Simulation summary

compound & space group & system & theory & remark & result & measured \\
\hline
ZrCl$_{3}$ & No. 193 & - & LDA & doubtful & density of states within about 0.2 eV of the Fermi level 0.410 states/eV per atom & - \\
Ba$_{2}$CuS$_{3}$ & No. 174 & pressurized to 3 GPa & PBE & doubtful: the average over energy may be far from the value at the Fermi level itself, and can even change the other way & density of states within about 0.2 eV of the Fermi level 0.666 states/eV per atom; spin polarisation near the Fermi level -33.50 % & - \\
hcp Ru & P63/mmc & - & PBE & - & density of states within about 0.2 eV of the Fermi level 0.770 states/eV per atom; mean Fermi velocity 7.001 10⁵ m/s; shear modulus (Hill average) 191.8 GPa; Young's modulus (Hill average) 478.2 GPa; elastic constant C11 562.7 GPa; elastic constant C12 187.4 GPa & shear modulus = 173 GPa (hcp, 298 K, annealed), Young's modulus = 414 GPa (static), C11 = 564 GPa (single crystal, 295 K, picosecond acoustics), C12 = 188 GPa \\
SrCu$_{2}$As$_{2}$ & No. 139 & - & PBEsol & - & density of states within about 0.2 eV of the Fermi level 0.392 states/eV per atom; Drude plasma energy (mean over directions) 4.036 eV; Drude plasma energy (in the basal plane) 4.113 eV; Drude plasma energy (along c) 3.878 eV; resistivity times mean free path, ρλ (mean over directions) 16.60 10⁻¹⁶ Ω m²; resistivity times mean free path, ρλ (in the basal plane) 16.80 10⁻¹⁶ Ω m² & - \\
Ti$_{2}$NiCu & No. 11 & under uniaxial strain of -0.75% in the [001] direction & r²SCAN & - & density of states within about 0.2 eV of the Fermi level 0.631 states/eV per atom & - \\
MnFe2Si & Fm-3m & - & PBEsol & - & density of states within about 0.2 eV of the Fermi level 1.003 states/eV per atom; mean Fermi velocity 1.307 10⁵ m/s; spin polarisation near the Fermi level 98.06 %; largest spin moment on one atom 2.430 μB; Drude plasma energy (mean over directions) 2.662 eV; resistivity times mean free path, ρλ (mean over directions) 12.09 10⁻¹⁶ Ω m² & - \\
Cu3Au-type Ni$_{3}$Pt & - & (001)-plane biaxial strain: +2.25% & r²SCAN & - & density of states within about 0.2 eV of the Fermi level 1.290 states/eV per atom; mean Fermi velocity 2.805 10⁵ m/s; spin polarisation near the Fermi level -75.41 %; largest spin moment on one atom 0.884 μB & - \\
BiTaSe$_{4}$ & - & freestanding sheet, uniaxially strained in-plane by -1%, normal to a shortest lattice vector & PBE & - & density of states within about 0.2 eV of the Fermi level 0.317 states/eV per atom; energy relative to the unstrained cell 0.820 meV/atom; uniaxial stress, positive in tension -0.543 N/m & - \\